r2SCAN+D3(BJ) run on C10H18Br2N4S2Sn (space group P-1), -2.4% uniaxial strain along [010] (remark: doubtful: the cells may differ in a second way, such as a distortion that only some of them made, so their differences needn't come from the stated change) finished: electron effective mass = 3.05 m₀
PET-OMAD-S (machine-learned potential) run on cubic ordered Mg2Si0.5Ge0.5O4 (space group F-43m, no. 216), (001) in-plane biaxial strain of -0.75% finished: volume = 9.7 A^3/atom
rev-vdW-DF2 run on Ta2Se8ICl (space group P1) finished: formation energy from the elements = -0.54 eV/atom
r²SCAN run on In3B2N5 (space group C2/m) finished: electronic DOS in a window of about ±0.2 eV centered on the Fermi energy = 0.045 states/eV per atom
PET-OMAD-S (machine-learned potential) run on hexagonal AuCaAs (space group P-6m2, no. 187) finished: frequency of the lowest Γ-point optical mode (negative values denote imaginary frequencies) = 28.00 1/cm
LDA run on orthorhombic NbScO4 (space group Cmmm, no. 65) finished: bulk elastic modulus = 220 GPa
GGA-PBEsol run on cubic PbAlNi (space group F-43m, no. 216) finished: calculated E_gap = 0.00 eV
MGGAC run on trigonal Pt4ZrS4Se6 (space group P3m1, no. 156) (remark: doubtful: the gap is so narrow that the bands may be crossed or inverted) finished: calculated E_gap = 0.12 eV
r2SCAN+rVV10 run on rhombohedral ScBiO3 (space group R3c, no. 161) finished: volume = 13.6 A^3/atom [measured: ScBiO3 (C2): volume 13.73 Å³/atom (diffraction)]
HSE run on tetragonal GdTe2 (space group P4/nmm, no. 129), ε_[001] = -1%, uniaxial finished: calculated E_gap = 0.00 eV
GGA-PBEsol run on rhombohedral RhAuO2 (space group R-3m, no. 166), applied [1-100]–[0001] shear of +1.8% (remark: doubtful) finished: electron effective mass = 0.52 m₀
r²SCAN run on FeCoNi2B4 (space group Pm) finished: formation energy from the elements = -0.25 eV/atom
GGA-PBEsol run on CeNiGe (space group P63/mmc) finished: length of lattice vector a = 4.154 Å, c = 7.436 Å, crystal density = 8.113 g cm⁻³, average nearest-neighbor distance ⟨d_NN⟩ = 2.610 Å
r²SCAN run on cubic Ni7Ir (space group Fm-3m, no. 225), uniaxial [001] strain of +3%, laterally clamped finished: total magnetic moment per atom = 0.74 μB/atom
GGA-PBEsol run on Ru2AgCu3 (space group Amm2) finished: volume = 13.2 A^3/atom
SCAN+rVV10 run on YbCuIn5 (space group P4/mmm) (remark: doubtful: it includes the strain energy of another functional's geometry) finished: formation energy from the elements = -0.35 eV/atom
r2SCAN+rVV10 run on hexagonal ordered Ge0.75Si0.25C (space group P-6m2, no. 187), ε_[11-20] = -2%, uniaxial finished: harmonic mean of the directional hole effective masses = 0.700 m₀, elastic strain energy = 8.661 meV atom⁻¹, uniaxial stress σ (positive in tension) = -9.106 GPa
GGA-PBEsol run on cubic BiInCs2I6 (space group Fm-3m, no. 225), (111) in-plane biaxial strain of +1.5% finished: elastic strain energy = 0.873 meV atom⁻¹, half-trace of the in-plane stress tensor (compression negative) = 0.216 GPa
rSCAN run on Ba4CdO5 (space group I4/m) finished: formation energy from the elements = -2.43 eV/atom
SOGGA11 run on Cd3Hg2S3Te2 (space group I-4m2), +1.2% uniaxial strain along [001] finished: elastic strain energy = 0.282 meV atom⁻¹, uniaxial stress σ (positive in tension) = 0.336 GPa
r²SCAN run on rhombohedral CsSbTe2 (space group R3m, no. 160), applied [0001]–[11-20] shear of +2.4% (remark: doubtful) finished: harmonic mean of the directional hole effective masses = 1.374 m₀
PET-MAD-S 1.6 (machine-learned potential) run on Al2PAs (space group P4/mmm) finished: bulk elastic modulus = 95 GPa
r²SCAN run on triclinic AlAgP2SeS5 (space group P1, no. 1) finished: electron effective mass = 0.39 m₀
SevenNet-l3i5 (machine-learned potential) run on tetragonal ordered Tl2Se2.5Te0.5 (space group I4/m, no. 87) finished: elastic stiffness constant C44 = 8.10 GPa, ν_VRH = 0.308, longitudinal wave speed c_L in a polycrystal = 2.388 km s⁻¹, S-wave velocity of the polycrystalline material = 1.258 km s⁻¹, θ_D from the mean sound velocity = 135.7 K
r²SCAN run on tetragonal Al2CdZr (space group P4/mmm, no. 123), fixed ZrGaAl2 cell finished: average nearest-neighbor distance ⟨d_NN⟩ = 2.881 Å, mean distance between the cadmium site and the 12 closest atoms = 2.883 Å
MACE-MPA-0 (machine-learned potential) run on Fe2CoCuB4 (space group Imm2), -2.4% uniaxial strain along [100] finished: volume = 7.8 A^3/atom
HSE run on trigonal Cd3Hg3SSe5 (space group P3m1, no. 156) finished: calculated smallest direct gap = 0.546 eV
PBEsol+DMFT run on tetragonal Ni4PtFeMn4 (space group P4mm, no. 99), (001) in-plane biaxial strain of -0.8% finished: largest long-lived d-shell local moment in the paramagnetic state = 3.558 Bohr magnetons, largest instantaneous d-shell moment m_inst = 3.710 Bohr magnetons
TASK run on tetragonal AuRbCs4O2Se (space group P4/mmm, no. 123) (remark: doubtful) finished: harmonic mean of the directional hole effective masses = 2.006 m₀
HSE run on NbSe2Cl2, atomically thin sheet, uniaxial strain of -1% in the sheet plane, transverse to the shortest primitive vector finished: calculated E_gap = 2.20 eV
r²SCAN run on monoclinic ordered CuIn0.5Al0.5O2 (space group P2/m, no. 10), (100) in-plane biaxial strain of -1% finished: electron effective mass = 0.58 m₀
LDA run on tetragonal Co4WTi5 (space group P4/mmm, no. 123) finished: electronic DOS in a window of about ±0.2 eV centered on the Fermi energy = 1.045 states/eV per atom